With r²SCAN, we obtain for an OsCeSi3(100) slab in I4mm, no. 107 (thickness t = 8.3 Å) a work function of 4.23 eV.
With GGA-PBEsol, we obtain for an Al3Au2RhHf3(10-10) slab in P-62m, no. 189 (thickness t = 11.5 Å) a surface energy of 2.10 J/m².
With optB88-vdW, we obtain for substitutional tantalum on the hafnium site (12-fold site) in VHf6As2 in P31m, no. 157 (1 of 18 replaced) (remark: doubtful: it includes the strain energy of another functional's geometry) a substitution energy of 0.20 eV.
With r²SCAN, we obtain for a Cu3Au-type Ir3Ti(311) slab (thickness t = 6.9 Å) a work function of 4.56 eV.
Calculations on Au8Cu7Mo in Cmmm (far pair) with EAM (force field) yield an interaction energy of the pair (negative for attraction) of 0.175 eV.
With SevenNet-l3i5 (machine-learned potential), we obtain for a Sr3SeTe2(001) slab in Immm, no. 71 (thickness t = 20.6 Å) a surface energy of 0.50 J/m².
With HSE, we obtain for LaGa6Al in P4/mmm a density of states within about 0.4 eV of the Fermi level of 0.285 states/eV per atom.
With r²SCAN, we obtain for Li substituting for Ge (site 2 of 2) in Ge2ZrTiO6 in R3m (1 in 6) a calculated widest gap near the Fermi level of 1.586 eV and a calculated gap between filled and empty levels of 0.322 eV.
With r²SCAN+SOC, we obtain for Ir2Ti2Mg in P4/mbm, no. 127 a calculated band gap of 0.00 eV.
Calculations on potassium bromide (KBr) in R3m, no. 160 with GGA-PBEsol yield an elastic constant C44 of 9.46 GPa, a Poisson's ratio (Hill average) of 0.288, a longitudinal speed of sound in a polycrystal of 2.994 km/s, a transverse speed of sound in a polycrystal of 1.634 km/s and an elastic Debye temperature of 165.5 K. As measured, KBr (Fm-3m) has a transverse speed of sound of 1.7 km/s (at 298 K) and a Debye temperature of 174 K (near absolute zero). As measured, KBr (rock salt, Fm-3m) has a longitudinal speed of sound of 3.051 km/s (single crystal, 300 K, Hill average of single-crystal constants, ultrasonic pulse). As measured, KBr (rocksalt, Fm-3m) has a Poisson's ratio of 0.3.
With rVV10, we obtain for substitutional antimony on the silicon site in SiBi3S6 in Cmc21, no. 36 (1 of 4 replaced) (remark: doubtful: it includes the strain energy of another functional's geometry) a substitution energy of 0.88 eV.
Calculations on Ni4Pt3Co2 in C2/m, no. 12 with r²SCAN yield an energy of formation of -0.11 eV per atom.
With GGA-PBEsol, we obtain for the (100) surface of W7Ag in Cmmm (7.9 Å film) a surface energy of 3.61 J/m².
Calculations on a neutral Ag vacancy (next to 2 Zn) in Ca2Ag5Zn2 in P4/mmm (36-atom cell, from the pure elements) with r²SCAN+SOC (remark: doubtful: it includes the strain energy of another functional's geometry) yield a defect formation energy of 0.58 eV.
With r²SCAN0, we obtain for yttrium orthovanadate (YVO4) in C2/c, no. 15 a calculated widest gap near the Fermi level of 5.393 eV and a calculated gap between filled and empty levels of 5.393 eV. Experiment gives YVO4 (I41/amd) a band gap of 3.7 eV (host lattice of activated phosphor).
Calculations on Cs5CuAs2 in R-3m with PET-OMat-S+D3(BJ) (machine-learned potential) yield a volume of 38.0 Å³ per atom.